First-principles data

Formula; Space group; System; Functional; Volume [Å³/atom]; expt.
Zn2Hg2CdS5; Imm2; -; r2SCAN; 23; -
A15 GaMo3; -; under 1.5 GPa; PBEsol; 15; GaMo3 (Pm-3n) at ambient pressure: volume 15.11 Å³/atom (300 K, diffraction)
cubic perovskite PbBaO3; -; -; PET-OMat-S (machine-learned potential); 16; PbBaO3 (C2/m): volume 15.47 Å³/atom (diffraction)
Ru2VTa; P4/mmm; -; PET-OMat-S (machine-learned potential); 15; -